BiMoSbSe5 (P1)
functional: r²SCAN+rVV10
ΔHf: -0.5 eV atom⁻¹

Ca2Bi2(PO4)3Cl (P1)
functional: HSE06
theoretical minimum direct band gap: 4.74 eV

Y2FeRuC2 (Pmmm)
functional: r2SCAN
modulus of rigidity: 65 GPa
modulus of elasticity in tension: 168 GPa

BaO (F-43m)
functional: r²SCAN, Reuss's bound at 300 K
bulk modulus (Reuss bound) at 300 K calculated with r²SCAN: 51.7 GPa
experiment: BaO (Fm-3m): bulk modulus = 72 GPa (powder)

B12OS (R3m)
functional: r²SCAN+rVV10
modulus of rigidity: 186 GPa
modulus of elasticity in tension: 435 GPa

Y2Re3Mn3Al2B2 (Cm), double counting: fixed, kelvin: 600
functional: r²SCAN+DMFT at 600 K with a fixed double counting
share of the density of states projected onto magnetic ions at the poorer gap edge in dynamical mean-field theory (0 if there is no gap or a wide band sets it): 0.00 %

NiTh4N4(112) surface (I4/mmm), NSP calculation
functional: r2SCAN
E_surf: 1.5 J/m2

Mn9Te2Cl16 (Pnnm)
functional: r²SCAN+rVV10
V/N: 22 Å³/atom

NbNF2 (P21/c)
functional: r²SCAN+rVV10
ΔHf: -2.4 eV atom⁻¹

Nb5V2N8 (Cmcm)
functional: r2SCAN
remark: the magnetic order is undecided
largest atom-resolved magnetic moment: 1.26 μ_B
magnetization: 0.23 T
Fermi-level spin polarization magnitude: 89 %
E(lowest non-FM order) − E(FM): 2 meV per magnetic atom

Li3AlF6 (R3)
functional: r²SCAN0
theoretical minimum direct band gap: 12.53 eV
calculated density: 2.99 g/cc
energy relative to competing phases: -19 meV per atom

HfAl4GeSb (Amm2)
functional: r2SCAN
ΔHf: -0.3 eV atom⁻¹

Y2Zn2O5 (Pnma)
functional: r2SCAN
V/N: 13 Å³/atom

MgMoCo (Pm)
functional: r2SCAN
ΔHf: 0.1 eV atom⁻¹

FeN (Fm-3m)
functional: r2SCAN
ΔHf: 0.1 eV atom⁻¹

Bi2MnHfS6 (P21/c)
functional: r²SCAN+rVV10
ΔHf: -1.0 eV atom⁻¹

La3Pd3Ge (Imm2)
functional: r2SCAN
calculated density: 7.73 g/cc
energy relative to competing phases: 37 meV per atom
cohesion energy: 4.88 eV atom⁻¹
density of states at the Fermi level: 0.53 per eV per atom

TiO2 (P42/nmc)
functional: r2SCAN
net magnetic moment μ: 0.0 Bohr magnetons per atom

V2FeIr (Pccm)
functional: r2SCAN
largest atom-resolved magnetic moment: 3.01 μ_B
magnetization: 0.56 T
Fermi-level spin polarization magnitude: 14 %

Ag3PtSbTe4 (P21)
functional: r²SCAN+rVV10
calculated density: 8.57 g/cc
energy relative to competing phases: 40 meV per atom
cohesion energy: 3.33 eV atom⁻¹
density of states at the Fermi level: 0.26 per eV per atom

LiAlH4(11-1) surface (P21/c)
functional: r2SCAN
E_surf: 0.4 J/m2

W4Zn3 (C2/m)
functional: r2SCAN
V/N: 15 Å³/atom

β-Ag3VO4(112) surface
functional: r2SCAN
E_surf: 0.4 J/m2

CuMnWO5F (Pna21)
functional: r²SCAN+U
net magnetic moment μ: 0.3 Bohr magnetons per atom

LaCu3O6 (R-3)
functional: r2SCAN
V/N: 11 Å³/atom

Cu2Se3 (P-3m1)
functional: r²SCAN+rVV10
calculated density: 6.02 g/cc
energy relative to competing phases: 46 meV per atom
cohesion energy: 3.39 eV atom⁻¹
density of states at the Fermi level: 0.59 per eV per atom

Sn2GeO4 (P-1)
functional: r²SCAN+rVV10
theoretical minimum direct band gap: 2.74 eV

Mn3MoO6 (Ia-3)
functional: r²SCAN+U
ΔHf: -2.0 eV atom⁻¹

ScMoO2 (P-1), NSP calculation
functional: r2SCAN
V/N: 13 Å³/atom

LaNiSb (F-43m)
functional: r2SCAN
ΔHf: -0.9 eV atom⁻¹

CaCuMgVSe4 (Pnma)
functional: r2SCAN
calculated density: 4.93 g/cc
energy relative to competing phases: 129 meV per atom
cohesion energy: 4.00 eV atom⁻¹
density of states at the Fermi level: 0.16 per eV per atom

Cd3IrO6 (Ia-3)
functional: HSE06
theoretical minimum direct band gap: 1.74 eV
calculated density: 7.85 g/cc
energy relative to competing phases: 65 meV per atom